Computed values

crystal, space group, functional, remark, result, measured
hexagonal ZrN, "P63/mmc, #194", DFT (r2SCAN), "metallic, and in good metals electrons carry most of the heat", electronic thermal conductivity by Wiedemann Franz at 300 K 41 W/(m K); bulk over shear modulus 1.67; longitudinal sound speed 8.02 km/s; transverse sound speed 4.63 km/s; mean sound speed 5.14 km/s; Debye temperature 667 K; minimum lattice thermal conductivity 1.8 W/(m K), ZrN (Fm-3m): Debye temperature 515 K (calorimetric)
tetragonal Ti5WIn2, "I4/mmm, #139", DFT (r2SCAN), "metallic, and in good metals electrons carry most of the heat", electronic thermal conductivity by Wiedemann Franz at 300 K 8.0 W/(m K); bulk over shear modulus 2.09; longitudinal sound speed 5.23 km/s; transverse sound speed 2.83 km/s; mean sound speed 3.16 km/s; Debye temperature 360 K; minimum lattice thermal conductivity 0.89 W/(m K), -
Sr2NiCu, R3m, r²SCAN+rVV10, "metallic, and in good metals electrons carry most of the heat", electronic thermal conductivity by Wiedemann Franz at 300 K (r2SCAN) 64 W/(m K); bulk over shear modulus 2.37; longitudinal sound speed 3.21 km/s; transverse sound speed 1.67 km/s; mean sound speed 1.87 km/s; Debye temperature 180 K; minimum lattice thermal conductivity 0.38 W/(m K), -
hexagonal Zr3O, "P6322, #182", DFT (r2SCAN), "metallic, and in good metals electrons carry most of the heat", electronic thermal conductivity by Wiedemann Franz at 300 K 6.6 W/(m K); bulk over shear modulus 2.30; longitudinal sound speed 5.77 km/s; transverse sound speed 3.02 km/s; mean sound speed 3.38 km/s; Debye temperature 384 K; minimum lattice thermal conductivity 0.96 W/(m K), -
trigonal YGa3Al2, "P-3m1, #164", DFT (r2SCAN), "metallic, and in good metals electrons carry most of the heat", electronic thermal conductivity by Wiedemann Franz at 300 K 51 W/(m K); bulk over shear modulus 1.50; longitudinal sound speed 5.28 km/s; transverse sound speed 3.14 km/s; mean sound speed 3.47 km/s; Debye temperature 391 K; minimum lattice thermal conductivity 0.92 W/(m K), -
trigonal NaCu4S4, "P-3m1, #164", DFT (r2SCAN), "metallic, and in good metals electrons carry most of the heat", electronic thermal conductivity by Wiedemann Franz at 300 K 26 W/(m K); bulk over shear modulus 2.83; longitudinal sound speed 4.67 km/s; transverse sound speed 2.29 km/s; mean sound speed 2.57 km/s; Debye temperature 299 K; minimum lattice thermal conductivity 0.78 W/(m K), -
Mo2C, P-31m, DFT (r2SCAN), "metallic, and in good metals electrons carry most of the heat", electronic thermal conductivity by Wiedemann Franz at 300 K 15 W/(m K); bulk over shear modulus 2.02; longitudinal sound speed 7.55 km/s; transverse sound speed 4.12 km/s; mean sound speed 4.60 km/s; Debye temperature 591 K; minimum lattice thermal conductivity 1.6 W/(m K), "Mo2C (Pbcn): longitudinal speed of sound 6.906 km/s (polycrystal, ultrasonic pulse-echo), transverse speed of sound 3.905 km/s (polycrystal, ultrasonic pulse-echo), mean speed of sound 4.343 km/s (polycrystal, ultrasonic pulse-echo), Debye temperature 559 K (polycrystal, from elastic constants, ultrasonic pulse-echo)"
tetragonal SrCu2GeSi, "I4mm, #107", DFT (r2SCAN), "metallic, and in good metals electrons carry most of the heat", electronic thermal conductivity by Wiedemann Franz at 300 K 70 W/(m K); bulk over shear modulus 1.55; longitudinal sound speed 5.22 km/s; transverse sound speed 3.08 km/s; mean sound speed 3.41 km/s; Debye temperature 389 K; minimum lattice thermal conductivity 0.93 W/(m K), -
La2Rh3Al, R-3m, DFT (r2SCAN), "metallic, and in good metals electrons carry most of the heat", electronic thermal conductivity by Wiedemann Franz at 300 K 28 W/(m K); bulk over shear modulus 2.80; longitudinal sound speed 4.41 km/s; transverse sound speed 2.17 km/s; mean sound speed 2.44 km/s; Debye temperature 271 K; minimum lattice thermal conductivity 0.68 W/(m K), -
CuIn, P6/mmm, DFT (r2SCAN), "metallic, and in good metals electrons carry most of the heat", electronic thermal conductivity by Wiedemann Franz at 300 K 85 W/(m K); bulk over shear modulus 2.38; longitudinal sound speed 4.14 km/s; transverse sound speed 2.15 km/s; mean sound speed 2.40 km/s; Debye temperature 271 K; minimum lattice thermal conductivity 0.67 W/(m K), -
hexagonal Ti3C2As, "P63/mmc, #194", DFT (r2SCAN), "metallic, and in good metals electrons carry most of the heat", electronic thermal conductivity by Wiedemann Franz at 300 K 15 W/(m K); bulk over shear modulus 2.05; longitudinal sound speed 7.81 km/s; transverse sound speed 4.25 km/s; mean sound speed 4.74 km/s; Debye temperature 613 K; minimum lattice thermal conductivity 1.7 W/(m K), -
tetragonal Zr2GeSiTe2, "P-4m2, #115", r²SCAN+rVV10, "metallic, and in good metals electrons carry most of the heat", electronic thermal conductivity by Wiedemann Franz at 300 K (r2SCAN) 38 W/(m K); bulk over shear modulus 1.20; longitudinal sound speed 4.08 km/s; transverse sound speed 2.57 km/s; mean sound speed 2.82 km/s; Debye temperature 297 K; minimum lattice thermal conductivity 0.64 W/(m K), -
rhombohedral Nb2InC, "R3m, #160", DFT (r2SCAN), "metallic, and in good metals electrons carry most of the heat", electronic thermal conductivity by Wiedemann Franz at 300 K 32 W/(m K); bulk over shear modulus 1.59; longitudinal sound speed 6.16 km/s; transverse sound speed 3.60 km/s; mean sound speed 3.99 km/s; Debye temperature 474 K; minimum lattice thermal conductivity 1.2 W/(m K), -
ScMgSn2, P4/mmm, DFT (r2SCAN), "metallic, and in good metals electrons carry most of the heat", electronic thermal conductivity by Wiedemann Franz at 300 K (PBEsol) 37 W/(m K); bulk over shear modulus 4.23; longitudinal sound speed 3.88 km/s; transverse sound speed 1.65 km/s; mean sound speed 1.86 km/s; Debye temperature 196 K; minimum lattice thermal conductivity 0.50 W/(m K), -
hexagonal Nb3AlC2, "P63/mmc, #194", DFT (r2SCAN), "metallic, and in good metals electrons carry most of the heat", electronic thermal conductivity by Wiedemann Franz at 300 K 13 W/(m K); bulk over shear modulus 1.44; longitudinal sound speed 7.78 km/s; transverse sound speed 4.68 km/s; mean sound speed 5.17 km/s; Debye temperature 648 K; minimum lattice thermal conductivity 1.7 W/(m K), -
rhombohedral Sc2ON, "R-3m, #166", DFT (r2SCAN), "metallic, and in good metals electrons carry most of the heat", electronic thermal conductivity by Wiedemann Franz at 300 K 65 W/(m K); bulk over shear modulus 1.38; longitudinal sound speed 9.37 km/s; transverse sound speed 5.69 km/s; mean sound speed 6.28 km/s; Debye temperature 837 K; minimum lattice thermal conductivity 2.3 W/(m K), -